Simulation summary

With HSE06 with spin-orbit coupling, we obtain for InI (space group Cmcm) (on the r2SCAN+rVV10 structure) a computed direct band gap of 1.53 eV. Calculations on spinel Cr2CdSe4 (space group Fd-3m, No. 227) with HSE06+D3 (remark: D3 may have made this false) yield a polycrystalline shear modulus G of 28.4 GPa, an isotropic modulus of elasticity E of 76.3 GPa, an isotropic Poisson's ratio of 0.346, a C11 of 106 GPa, a C12 of 71.1 GPa and a C13 of 71.1 GPa. Calculations on ferrosilite (FeSiO3) (space group Pbca, No. 61) with r²SCAN0 yield a V/N of 11 Å³/atom. Measurements on it find a volume of 10.94 Å³/atom (diffraction). Calculations on Cs-I with revTPSS yield a unit-cell parameter a of 6.216 angstrom. Experimentally, Cs (Im-3m) has a = 6.14 Å (bcc, 263 K).